Experiment gives ScP (Fm-3m) a volume of 18.74 Å³/atom (diffraction). According to r²SCAN+rVV10, cubic ScP (F-43m) has an atomic volume of 25.7 Å³/atom.
At the r2SCAN meta-GGA level, hexagonal TaNbSnC (P6_3/mmc) shows a density of 10.33 g/cc, an E_compound − E_competing phases of 67 meV/atom, an atomisation energy per atom of 6.72 eV per atom and a total DOS at the Fermi energy of 0.46 per eV per atom.
According to GGA-PBEsol, monoclinic Hf4Zr2N5 (C2/m) has a magnetic moment per atom of 0.00 μB per atom.
According to r2SCAN meta-GGA, the (02-21) rhombohedral ordered In0.5Ga0.5N surface (R3m) (remark: may be polar) has a surface energy per unit area of 1.76 J/m^2.
According to optB86b-vdW, monoclinic SbSe2 (C2/m) has a formation energy from the elements of -0.21 eV per atom.
According to r²SCAN+rVV10, tetragonal NaInTe2 (I-42d) has a magnetic moment per atom of 0.00 μB per atom.
At the r2SCAN meta-GGA level, orthorhombic TaW4C5 (Amm2) shows a bulk modulus K of 382 GPa.
According to r²SCAN+rVV10, the (13-1) monoclinic CoRh2S4 surface (C2/m) (nonmagnetic calculation) has a workfunction of 5.17 eV.
At the r2SCAN meta-GGA level, tetragonal Ti3Os5Ge2 (P4/mbm) shows an elastic shear modulus of 98 GPa and an E-modulus of 259 GPa.
At the r2SCAN meta-GGA level, the (100) orthorhombic ordered In0.25Ga0.75Sb surface (Pmn2_1) shows a surface energy per unit area of 0.45 J/m^2.
At the HSE06 hybrid DFT level, tetragonal GeWO5 (P4/n) shows a computed band gap of 4.82 eV.
At the r2SCAN meta-GGA level, hexagonal Ni3Ga2Ge (P-6m2) shows a formation energy from the elements of -0.37 eV per atom.
According to r2SCAN meta-GGA, VRh2 (Immm) has an atomic volume of 13.5 Å³/atom.
According to r2SCAN meta-GGA, the (010) orthorhombic Zr2MoBN2 surface (Cmcm) has a surface energy per unit area of 1.60 J/m^2.
According to GGA-PBEsol, the (10-10) surface of HfTi2SbN2 (P63/mmc) has a workfunction of 3.61 eV.
According to r2SCAN meta-GGA, rhombohedral ZnAlON (R32) has a formation energy from the elements of -1.60 eV per atom.
At the r2SCAN meta-GGA level, tetragonal Ta8W11SnBi (P4mm) (remark: with spin-orbit coupling) shows an E_compound − E_competing phases of 51 meV/atom.
At the r2SCAN meta-GGA level, the (011) surface of GaAlO3 (P21/c) shows a surface energy per unit area of 1.70 J/m^2.
At the r2SCAN meta-GGA level, Nb2Ge (Pnma) shows a bulk modulus K of 188 GPa.
According to r²SCAN+rVV10, rhombohedral MgGaS2Cl (R3m) has a bulk modulus K of 37 GPa.
According to r2SCAN meta-GGA, tetragonal CsBaCa2SiAs (P4/nmm) has a formation energy from the elements of -0.80 eV per atom.
According to r²SCAN+rVV10, the (001) monoclinic NaLiMgSnSe4 surface (P2_1) has a surface energy per unit area of 0.39 J/m^2.
According to r²SCAN+rVV10, the (001) surface of stannite Cu2HgSiTe4 (I-42m) (remark: may be polar) has a surface energy per unit area of 0.92 J/m^2.
At the r²SCAN+rVV10 level, monoclinic NaPb5ScO12 (P2_1/m) shows a bulk modulus K of 63 GPa.